Computed values

formula; space group; system; functional; remark; ω_max(Γ) [cm^-1]; experiment
NiPtCu2; Pmmm, no. 47; -; PET-OMAD-S (machine-learned potential); without LO-TO splitting; 252; -
NiTeSe; Pmn21, no. 31; -; DFT-PBEsol; without LO-TO splitting; 210; -
Mo3Nb2Ti; Cmmm, no. 65; -; DFT-PBEsol; without LO-TO splitting; 270; -
CdAuNi2; P4/mmm, no. 123; -1% [100] uniaxial strain; BEEF-vdW; without LO-TO splitting; 206; -
NiPtGeSi; Pmm2, no. 25; -; DFT-PBEsol; without LO-TO splitting; 389; -
HgCu4; I4/m; +2% uniaxial strain along [110]; DFT-HSE06; without LO-TO splitting; 181; -
BiLaO2Se; P21/m, no. 11; -3% [001] uniaxial strain; DFT-r2SCAN; without LO-TO splitting; 441; -
Si5C3Ge2; I-4m2, no. 119; biaxially strained by -0.8% in the (001) plane; PET-OMAD-S (machine-learned potential); without LO-TO splitting; 732; -
pyrochlore scandium pyrosilicate; Fd-3m, no. 227; at 4 GPa; rigid-ion Morse (force field); without LO-TO splitting; 954; -
wurtzite GaAs; P63mc; -3% biaxial strain in the (11-20) plane; DFT (LDA); without LO-TO splitting; 285; GaAs (P63mc): highest zone-centre phonon = 267 cm⁻¹ (nanostructure, Raman scattering at room temperature)
Al4NAs3; Amm2, no. 38; biaxially strained by +3% in the (010) plane; DFT-r2SCAN; without LO-TO splitting; 556; -
LaSrS2F; P4/nmm, no. 129; -; PET-MAD-S 1.6 (machine-learned potential); without LO-TO splitting; 378; -
Cu3W; Pm-3m, no. 221; -; DFT-PBEsol; without LO-TO splitting; 190; -
Cu2Pt3; P-3m1, no. 164; -; DFT-HSE06; without LO-TO splitting; 228; -
Cs2PtF4Cl2; I4/mmm; +2% uniaxial strain along [001], other dimensions held; DFT-r2SCAN; without LO-TO splitting; 560; -
Ga2Zn2MgSr; P-3m1, no. 164; -; DFT-PBEsol; without LO-TO splitting; 214; -
AlBAsSb; Pmm2, no. 25; -; DFT-r2SCAN; without LO-TO splitting; 566; -
AlGa2AsTe3; Cm, no. 8; -; PET-OMAD-S (machine-learned potential); without LO-TO splitting; 356; -
SiSe2F5; C2/m, no. 12; -; HSE06+D3(BJ); without LO-TO splitting; 838; -
KMg4SbBi2; P4/mmm, no. 123; [001] axis strained by +2.4%, remaining dimensions unchanged; PET-OMAD-S (machine-learned potential); without LO-TO splitting; 254; -
TiCu2BaTe3Se; P1, no. 1; -; DFT-PBEsol; without LO-TO splitting; 307; -
V3S5Se; P3m1, no. 156; using the Mo3S5Se cell parameters; rVV10; without LO-TO splitting; 398; -
In4AuPd; P4/mmm, no. 123; -; PET-OMat-S (machine-learned potential); without LO-TO splitting; 155; -
CsK2F3; P-3m1; -; DFT-PBEsol; without LO-TO splitting; 273; -